First-principles data

With r2SCAN, we obtain for orthorhombic NiGe (Pmmn, no. 59) a mean atomic volume of 13.0 Å³/atom. Measurements on NiGe (Pnma) find a volume of 13.40 Å³/atom (diffraction).
Calculations on orthorhombic Mg<sub>2</sub>CdZnSe<sub>4</sub> (Amm2, no. 38) with r2SCAN+D4 yield a mean atomic volume of 25.7 Å³/atom.
Calculations on tetragonal Ga<sub>7</sub>NAs<sub>6</sub> (I-4m2, no. 119) with PBEsol yield a mean atomic volume of 20.7 Å³/atom.
With r2SCAN, we obtain for tetragonal BaCaLaNbO<sub>6</sub> (I-4, no. 82) a mean atomic volume of 15.2 Å³/atom.
Calculations on orthorhombic MgHg<sub>2</sub>Zn<sub>2</sub>Se<sub>5</sub> (Imm2, no. 44) with HSE06 yield a mean atomic volume of 26.2 Å³/atom.
Calculations on trigonal VMn<sub>3</sub>Ga<sub>2</sub>C<sub>2</sub> (P3m1, no. 156) with optPBE-vdW yield a mean atomic volume of 11.4 Å³/atom.
Calculations on TiSiC2 (P-4m2) (at 15 GPa) with PET-OMat-S (machine-learned potential) yield a mean atomic volume of 11.1 Å³/atom.
With r2SCAN, we obtain for orthorhombic VIr (ε_[010] = +2.4%, uniaxial) a mean atomic volume of 13.7 Å³/atom. As measured, unstrained VIr (Cmmm) has a volume of 13.67 Å³/atom (diffraction).
Calculations on VRh3 (R-3m) with MS-PBEl yield a mean atomic volume of 13.4 Å³/atom. When VRh3 (Pm-3m) is measured, the volume is 13.66 Å³/atom (diffraction).
Calculations on tetragonal La<sub>5</sub>TiAl<sub>2</sub>C<sub>2</sub> (I4/mmm, no. 139) with HSE06 yield a mean atomic volume of 25.6 Å³/atom.
With CHGNet 0.3.0 (machine-learned potential), we obtain for Zr3MnO (Pm-3m) (-1% uniaxial strain along [110]) a mean atomic volume of 18.3 Å³/atom.
Calculations on rhombohedral Pt<sub>3</sub>In<sub>2</sub>Te<sub>2</sub> (R-3m, no. 166) with PBEsol yield a mean atomic volume of 20.8 Å³/atom.